[rVV10] C7H7NO3Te (#2): volume = 11 Å³/atom
[DFT (PBEsol)] Cd6S3Se2Te (#160): volume = 27 Å³/atom
[r²SCAN+SOC] In2Au (#225): volume = 23 Å³/atom; vs experiment: volume = 22.91 Å³/atom (diffraction)
[MACE-MPA-0 (machine-learned potential)] Mg2Y6N (Fm-3m), -1.6% biaxial strain in the (001) plane: volume = 26 Å³/atom
[DFT (PBEsol)] Nb2HfSi2C5 (#156): volume = 13 Å³/atom
[DFT (PBEsol)] Zn2PdLaSi (#44): volume = 18 Å³/atom
[PET-MAD-S 1.6 (machine-learned potential)] CuCo2Hf4 (#166), +2.4% axial strain in the [0001] direction: volume = 17 Å³/atom
[SG4] ordered CaZn2Al0.5Ga1.5 (#21): volume = 19 Å³/atom
[DFT (r2SCAN)] ZrMnO4 (P21/c), at 6 GPa: volume = 11 Å³/atom
[DFT (r2SCAN)] CdHg3Mg4S2Se6 (Cm), +2% uniaxial strain along [010]: volume = 27 Å³/atom
[DFT (PBEsol)] SnAuPd (#160): volume = 20 Å³/atom
[DFT (r2SCAN)] Ti3C2N (#71): volume = 10 Å³/atom
[DFT (r2SCAN)] ordered CdS0.25Se0.5Te0.25 (#123), 1.5 GPa: volume = 23 Å³/atom
[HSE06+D3] Al6TeSe2S3 (#156): volume = 25 Å³/atom
[r²SCAN+D3(BJ)] Ge2S3H2 (#148): volume = 20 Å³/atom
[r²SCAN+rVV10] ordered ZrSe1.2Te0.8 (#164): volume = 28 Å³/atom
[AM05] Nb3Se (#223): volume = 17 Å³/atom
[DFT (r2SCAN)] YLa5Sb6 (#12): volume = 34 Å³/atom
[MACE-MPA-0 (machine-learned potential)] Cs2Te3 (Cmc21), +2% uniaxial strain along [100]: volume = 50 Å³/atom
[DFT (PBEsol)] HfTiCSi (Pm), +2% biaxial strain in the (100) plane: volume = 14 Å³/atom
[DFT (r2SCAN)] ordered Mo1.5W0.5TiC3 (#164): volume = 10 Å³/atom
[PET-MAD-S 1.6 (machine-learned potential)] smithsonite (zinc carbonate): volume = 9 Å³/atom; vs experiment: volume = 9.39 Å³/atom (diffraction)
[DFT (r2SCAN)] ordered Ca2Si0.5Ge0.5O4 (#65): volume = 11 Å³/atom
[PET-MAD-S 1.6 (machine-learned potential)] CdPb4Se5 (#166): volume = 28 Å³/atom
[vdW-DF3-opt1] InCu2BaS4 (#121): volume = 22 Å³/atom
[DFT (r2SCAN)] NbHfPb2O6 (#123): volume = 14 Å³/atom
[DFT (PBEsol)] V3NbO10 (#1), 3 GPa: volume = 12 Å³/atom
[SevenNet-0 (machine-learned potential)] RuIrO4 (Pmn21), -1.2% biaxial strain in the (001) plane: volume = 11 Å³/atom
[DFT (r2SCAN)] NaGaTe2 (P-4m2), -1% biaxial strain in the (001) plane: volume = 34 Å³/atom
[PET-OMat-S (machine-learned potential)] Ni3GeS4 (#7): volume = 17 Å³/atom
[DFT (PBEsol)] Zr2SnSrO6 (#146): volume = 15 Å³/atom
[PET-OMat-S+D3(BJ) (machine-learned potential)] ordered Cd0.4Mg0.6Se (#119): volume = 27 Å³/atom